Calculated properties

| Crystal | Symmetry | System | Functional | Remark | Computed band gap [eV] | experiment |
|---|---|---|---|---|---|---|
| Al7P3As2Sb2 | R3m | - | B3LYP | - | 1.5 | - |
| CsRb2Ir3Se6 | Cm | - | PBEsol | - | 0.9 | - |
| ordered Si0.25Ge0.75O2 | P2/m | - | PBEsol+U | - | 2.4 | - |
| Hg3S2Se | P31m | with the lattice vectors of Cd3S2Se | r2SCAN0 | - | 1.1 | - |
| Mo2Ru3Ni | P-6m2 | +4.5% shear strain between [11-20] and [1-100] | HISS | - | 0.0 | - |
| ordered Mg0.4Hg0.4Zn0.2S | Cm | - | r2SCAN | - | 1.5 | - |
| ordered Rb0.5Na0.5LiS | P4mm | - | HSE06 | - | 3.4 | - |
| monoclinic Ga2S3 | Cc | - | AM05 | - | 1.8 | band gap = 3.2 eV |
| zinc diphosphide | P63/mmc | with the lattice vectors of HgP2 | PBEsol | - | 0.0 | unstrained ZnP2 (P43212): band gap = 2.1 eV (single crystal, indirect gap) |
| TaNb2Mo3 | P4/mmm | - | r2SCAN+SOC | - | 0.0 | - |
| Y3TiN4 | Cmmm | - | HSE06 | - | 0.0 | - |
| CsCu2BiCl6 | R-3 | 1.5 GPa | DD-RSH-CAM | - | 5.5 | - |
| tin sesquioxide | R-3 | - | r2SCAN+rVV10 | - | 2.7 | - |
| La2SbSe | C2/m | - | HSE03 | - | 0.0 | - |
| 1T-TaS2 | P-3m1 | +2.4% uniaxial strain along [11-20] | r2SCAN+D3(BJ) | - | 0.0 | - |
| ordered CsGaBr0.5Cl2.5 | P1 | - | HSE12s | - | 4.9 | - |
| SrZrRh2 | P4/mmm | - | r2SCAN | - | 0.0 | - |
| TiNbRu2 | Cmcm | - | r2SCAN | - | 0.0 | - |
| In5NP2As2 | R3m | 3 GPa | HSE06 | - | 0.0 | - |
| PbGe9 | I-4m2 | - | HISS | doubtful | 0.3 | - |
| ordered Mg0.5Cd0.5GeP1.5As0.5 | P1 | uniaxial [010] strain of +1.5% | HSE06 | - | 1.9 | - |
| ordered Cd0.2Hg0.4Zn0.4Se | I-4m2 | - | WC | - | 0.0 | - |
| LiZn2GaO4 | I-42m | - | PBEsol | - | 1.8 | - |
| Cu3VSe3Te | R3m | with the lattice vectors of Cu3NbSe3Te | r2SCAN+SOC | - | 0.8 | - |